Simulation summary

Crystal  Space group  Method  Remark  Volume [Å³/atom]  expt.
Ag2Nb2O3Se3  R3, no. 146  DFT (PBE)  -  18.3  -
palladium nickel copper carbide Pd5Ni3Cu2C2  F-43m, no. 216  DFT (PBE)  -  12.1  -
TiPtSi  Pnma  PET-MAD-S 1.6 (machine-learned potential)  -  14.8  -
manganese sulfide MnS  Fm-3m, no. 225  DFT-LDA  not the ground state  14.6  volume 17.82 Å³/atom (diffraction)